TaMo4, (0001)-oriented film, ~14 Å thick ({111} of the parent cubic lattice), outermost Mo replaced by Nb by GGA-PBEsol -> work function 3.6 eV
GeSb2SeTe3, Te-site Cl (next to 3 Ge and 3 Sb) in a sheet, 1 in every 12 substituted by GGA-PBE (remark: doubtful) -> work function 4.1 eV
CoCrSi2 in P21, (100) surface, 4.6 Å film by GGA-PBE -> work function 4.8 eV
Ag2CuAl2, (001)-oriented film, t_film ≈ 9 Å, surface ∥ parent {110}_tet, Pt replacing the outermost Ag by GGA-PBEsol -> work function 4.7 eV
(010)-oriented PtNiGe2 surface in P21/m, monoclinic, slab thickness = 7.2 Å by GGA-PBE -> work function 4.7 eV
(10-10)-oriented CdI2-type rhodium ditelluride surface, slab thickness = 16.9 Å by GGA-PBE -> work function 4.6 eV
(100)-oriented FeNiB2 surface in Pmn21, orthorhombic, slab thickness = 7.7 Å by GGA-PBEsol (remark: doubtful) -> work function 5.2 eV
(010)-oriented C54 titanium digermanide surface, slab thickness = 4.3 Å by optB88-vdW -> work function 4.8 eV
hexagonal WSi2 in P6222, (11-20) surface, 7.6 Å film by LDA -> work function 4.8 eV; vs experimental value: WSi2 (I4/mmm): work function = 4.7 eV (approximate mid-value of reported values)
(100)-oriented MoRuAl4 surface in Cmmm, orthorhombic, slab thickness = 9.1 Å by GGA-PBE -> work function 4.3 eV
WHfSTe3, Hf-site Ta in a sheet, doped with 16.7% tantalum by GGA-PBEsol (remark: doubtful) -> work function 5.0 eV
Pt2Si3 in P63/mmc, (0001) surface, 6.0 Å film by GGA-PBEsol -> work function 4.3 eV
(11-20)-oriented VNiF surface in R3m, rhombohedral, slab thickness = 3.9 Å by LDA -> work function 4.5 eV
TaMnGe4 in C2/m, (100) surface, 4.1 Å film by LDA -> work function 4.7 eV
antifluorite Mg2Ge in Fm-3m, (311) surface, 17.3 Å film by GGA-PBEsol -> work function 3.8 eV
NbZrN2 in P-6m2, (11-20) surface, 6.1 Å film by GGA-PBEsol -> work function 3.8 eV
(001)-oriented Mo2Fe surface in Fmmm, orthorhombic, slab thickness = 6.4 Å by GGA-PBE -> work function 5.0 eV
VSe2 in P-3m1, sheet, 1 layer by LDA -> work function 5.3 eV; vs experimental value: VSe2 (P-3m1): work function = 5 eV (film, 1 layer, 300 K, synchrotron photoemission)
(111)-oriented antifluorite diiridium phosphide surface, slab thickness = 16.1 Å by GGA-PBE -> work function 5.0 eV
hafnium ditelluride, neutral vacancy on the Hf sublattice in a sheet, supercell size: 36 atoms by GGA-PBEsol -> work function 5.2 eV
(110)-oriented L10 MnGa surface in P4/mmm, tetragonal, slab thickness = 9.6 Å by GGA-PBE -> work function 4.5 eV
(010)-oriented ZrPtSi surface in Pnma, orthorhombic, slab thickness = 7.8 Å by GGA-PBE -> work function 4.4 eV
(100)-oriented Ta2TiC3 surface in C2/m, monoclinic, slab thickness = 19.8 Å by GGA-PBEsol -> work function 3.7 eV
(001)-oriented fcc copper surface, slab thickness = 5.4 Å by LDA -> work function 5.0 eV; vs experimental value: work function = 4.6 eV (single crystal, (001) face)